Calculated properties

[r2SCAN] InGa3P3As (R3m): atomic volume = 22 Å³/atom
[r2SCAN] Zn2GeTe4 (No. 82) (remark: without LO-TO splitting): highest optical phonon frequency at Γ = 236 1/cm
[PET-OMat-S (machine-learned potential)] Ni2AuIn (No. 123): atomic volume = 15 Å³/atom
[AM05] MnCuGa (No. 194), (11-20) biaxial strain, ε = +2.4%: calculated band gap = 0.0 eV
[HSEsol] CaYCuSi (No. 216): calculated band gap = 0.0 eV
[HSE06] Hf2AlSi2 (No. 71): atomic volume = 17 Å³/atom
[LDA] AuSbSn (F-43m): atomic volume = 25 Å³/atom
[r2SCAN] A15 V3Pt (No. 223): atomic volume = 14 Å³/atom; vs experiment: volume = 13.89 Å³/atom (diffraction)
[rigid-ion Morse (force field)] SrCa3Ge2O8 (No. 6): bulk modulus B0 = 141 GPa
[WC] TaPd2 (I4/mmm): heat of formation = -0.5 eV atom⁻¹
[r2SCAN] HfZrRh2As2 (No. 160) (remark: doubtful: two programs disagree under PBEsol): CBM effective mass = 0.54 m_0
[PBEsol] Li2NaTaS4 (No. 111): atomic volume = 31 Å³/atom
[r2SCAN] RbNaCdTe2 (No. 119): cell parameter a = 4.755 Å, lattice constant c = 15.56 Å, ρ = 4.493 g/cc, mean nearest-neighbour (NN) spacing = 3.162 Å, average bond length from Rb to its 8 closest atoms = 3.981 Å
[PBEsol] Ba2Lu2O5 (No. 123): bulk modulus B0 = 105 GPa
[MACE-MPA-0 (machine-learned potential)] ZrGeO4 (No. 65), (001) biaxial strain, ε = +1.5%: strain energy = 4.828 meV/atom, mean in-plane stress (negative in compression) = 4.392 GPa
[r²SCAN+D3(BJ)] WTi2S2Se4 (No. 8): Ti-site bond length averaged over the 6 nearest neighbours = 2.518 Å
[PBEsol] CuAu2PdIn (No. 156) (remark: without LO-TO splitting): highest optical phonon frequency at Γ = 211 1/cm
[optB86b-vdW] NbRu2Al (No. 225): atomic volume = 15 Å³/atom; vs experiment: volume = 14.43 Å³/atom (diffraction)
[LDA] TlTaF6 (No. 225): elastic stiffness coefficient c44 = 0.61 GPa, Poisson's ratio νH in the Hill approximation = 0.384
[r²SCAN+D3(BJ)] YCd2SbO6 (No. 146): static dielectric constant ε0 = 15
[PBEsol] Sn3Ge5 (No. 121) (remark: doubtful: the k-mesh, or the interpolation on it, may be too coarse): lattice constant c = 6.020 Å
[r2SCAN] rocksalt ScP (No. 225): N(E) within ~0.4 eV of EF = 0.105 states/eV per atom, polycrystalline shear modulus in the Voigt-Reuss-Hill approximation = 69.30 GPa, polycrystalline Young's modulus (Hill) = 169.6 GPa, elastic stiffness coefficient c11 = 226.7 GPa, elastic stiffness coefficient c12 = 40.27 GPa, elastic stiffness coefficient c44 = 56.74 GPa
[HSE12s] IrPt2Zn (No. 123): calculated band gap = 0.0 eV
[rVV10] CuSiO3 (No. 51), +3% strain along [010], no Poisson relaxation (remark: not the ground state): largest atomic spin magnetic moment = 0.663 μB, strain energy = 10.75 meV/atom, applied uniaxial stress (σ > 0 for tension) = 9.587 GPa
[Stillinger-Weber (force field)] Cd3Se2S (Cmc21): ΔE_mix vs. P63mc CdS and P63mc CdSe = 2.348 meV/atom
[LDA] HfScPdAu3 (No. 44): N(E) within ~0.4 eV of EF = 0.351 states/eV per atom
[PET-OMAD-S (machine-learned potential)] antiperovskite Mg3NBi: atomic volume = 17 Å³/atom
[r2SCAN] AuSb (P63/mmc): atomic volume = 24 Å³/atom
[r²SCAN+rVV10] Sn6SiO8 (No. 216): heat of formation = -1.7 eV atom⁻¹
[LDA] AgNCO (No. 63): heat of formation = 0.3 eV atom⁻¹
[AFQMC] Zn4OS3 (No. 215): cohesive energy = 3.261 eV atom⁻¹
[PET-OMat-S (machine-learned potential)] Sr2Ag8ZnHg (No. 187): heat of formation = -0.2 eV atom⁻¹